Simulation summary

crystal & space group & case & method & remark & result & lab value \\
\hline
vacancy-ordered double perovskite WCs$_2$Cl$_6$ & Fm$\bar{3}$m, No. 225 & - & DFT-r2SCAN & - & density of states within about 0.2 eV of the Fermi energy 1.408 states/eV per atom & - \\
GeSi3C3Sn & P3m1 & at 6 GPa & WC & - & density of states within about 0.2 eV of the Fermi energy 0.230 states/eV per atom & - \\
Co-Pd compound CoPd$_3$ & P6$_3$/mmc, No. 194 & - & DFT-PBEsol & - & density of states within about 0.2 eV of the Fermi energy 1.394 states/eV per atom; spin polarization around the Fermi energy -73.82 %; largest on-site spin moment 2.071 μ_B & CoPd3 (alloy, Fm-3m): ordered moment = 2 μB (for Co, neutron diffuse scattering) \\
Tl2SbBi & P4/mmm & +2% uniaxial strain along [001] & DFT-r2SCAN & - & density of states within about 0.2 eV of the Fermi energy 0.494 states/eV per atom; ⟨v$_F$⟩ 6.772 10⁵ m/s & - \\
Cr3MoN2 & Imm2 & on the lattice of Ti3MoN2 & DFT-PBEsol & doubtful & density of states within about 0.2 eV of the Fermi energy 0.843 states/eV per atom & - \\
D023 HfAl3 & I4/mmm & +2% biaxial strain in the (110) plane & DFT-PBE & - & density of states within about 0.2 eV of the Fermi energy 0.280 states/eV per atom; strain energy 10.52 meV per atom; ⟨σ$_∥$⟩ (tension positive) 4.688 GPa & - \\
Ba-Ag-Pb compound BaAg$_2$Pb & R$\bar{3}$m, No. 166 & -1% uniaxial strain parallel to [0001] & DFT-PBE & - & density of states within about 0.2 eV of the Fermi energy 0.309 states/eV per atom; ⟨v$_F$⟩ 6.977 10⁵ m/s; applied uniaxial stress (σ > 0 for tension) -0.347 GPa & - \\
zirconium hafnium germanide (ZrHfGe$_2$) & Immm, No. 71 & - & DFT-PBE & - & density of states within about 0.2 eV of the Fermi energy 0.397 states/eV per atom; ⟨v$_F$⟩ 4.965 10⁵ m/s & - \\
cobalt platinum nickel silicide (Co$_2$PtNiSi$_4$) & Pm, No. 6 & (001) plane strained biaxially by -1% & DFT-PBE & - & density of states within about 0.2 eV of the Fermi energy 0.309 states/eV per atom; strain energy 2.539 meV per atom; ⟨σ$_∥$⟩ (tension positive) -3.278 GPa & - \\
lead bismuth ruthenium oxide (PbBi$_2$RuO$_6$) & Pmm2, No. 25 & at 12 GPa & optB86b-vdW & - & density of states within about 0.2 eV of the Fermi energy 0.323 states/eV per atom & - \\
CuBa$_2$TeSe$_6$ & I4/m, No. 87 & - & DFT-PBEsol & - & density of states within about 0.2 eV of the Fermi energy 0.242 states/eV per atom & - \\
Na$_2$Mg$_3$P$_2$S & P4/mmm, No. 123 & - & r²SCAN+D4 & - & density of states within about 0.2 eV of the Fermi energy 0.167 states/eV per atom & - \\
lanthanum iron silicide (LaFe$_2$Si$_2$) & I4/mmm, No. 139 & - & RPBE & - & density of states within about 0.2 eV of the Fermi energy 0.716 states/eV per atom & - \\
NiAs-type MoN & - & -1.5% uniaxial strain parallel to [0001] & DFT-PBEsol & - & density of states within about 0.2 eV of the Fermi energy 0.471 states/eV per atom; ⟨v$_F$⟩ 6.944 10⁵ m/s; strain energy 4.737 meV per atom; applied uniaxial stress (σ > 0 for tension) -10.54 GPa & - \\
Mg-Ag compound MgAg & Cmcm, No. 63 & - & DFT-PBE & - & density of states within about 0.2 eV of the Fermi energy 0.304 states/eV per atom; ⟨v$_F$⟩ 11.57 10⁵ m/s & - \\
Hf-Ag-Sn compound HfAg$_5$Sn$_2$ & Pmm2, No. 25 & - & DFT (LDA) & - & density of states within about 0.2 eV of the Fermi energy 0.415 states/eV per atom & - \\